Calculated properties

- LaYAgCu intermetallic (space group P4mm), substitutional cadmium impurity at the copper site, substituted fraction x = 1/8: DFT (r2SCAN) density of states within about 0.4 eV of the Fermi level 0.815 states/eV per atom
- Mg3La4Zn intermetallic (space group P4/mmm), neutral lanthanum vacancy (8-fold site), 32 atoms per supercell, pure elements as reference: DFT (LDA) (remark: doubtful: it includes the strain energy of another functional's geometry) formation energy 1.79 eV
- titanium iridium germanide (TiIrGe) (space group P-6m2): MACE-MPA-0 (machine-learned potential) bulk modulus 200 GPa
- yttrium lutetium scandium oxide (Y2LuScO6) (space group P-6m2), neutral oxygen vacancy (next to 3 Sc), 30 atoms per supercell, pure elements as reference: MACE-MPA-0+D3(BJ) (machine-learned potential) formation energy 6.22 eV
- cobalt silicide (Co3Si) (space group Pm-3m): DFT (r2SCAN) lattice constant a 3.517 Å
- indium aluminum arsenide (InAl2As3) (space group P1), neutral indium vacancy (site 2 of 2), 24 atoms per supercell, pure elements as reference: DFT (LDA) (remark: doubtful: it includes the strain energy of another functional's geometry) formation energy 3.35 eV
- MnNi5, (10-10) film, about 7 Å thick ({11-20} on the underlying hexagonal axes), with Pt for the outermost Ni: BLYP density of states within about 0.2 eV of the Fermi level 1.555 states/eV per atom, spin polarisation near the Fermi level -15.78 %, largest spin moment on one atom 3.100 μB
- Ag4Al7 intermetallic (space group P1), neutral silver vacancy (site 4 of 4), supercell size: 33 atoms, chemical potential limit: Al-rich: PET-OMat-S (machine-learned potential) formation energy 0.45 eV
- LaYSi2 (space group Amm2): DFT (r2SCAN) density 4.924 g/cm³, mean distance to the nearest neighbour 2.769 Å, lattice constant a 6.499 Å, lattice constant b 4.469 Å, lattice constant c 13.19 Å, mean distance from La to its 6 nearest neighbours 3.106 Å
- KYO2 (space group P63/mmc): DFT (r2SCAN) volume 16.0 Å³ per atom
- zinc indium selenide (ZnIn2Se4) (space group P-42m): TASK computed widest gap near the Fermi level 2.113 eV, computed gap between filled and empty levels 2.113 eV; vs expt.: ZnIn2Se4 (I-4): band gap 1.82 eV
- cesium strontium bismuth bromide (CsSrBiBr6) (space group P312), (11-20) face, 3.8 Å thin film: HISS electron affinity 3.72 eV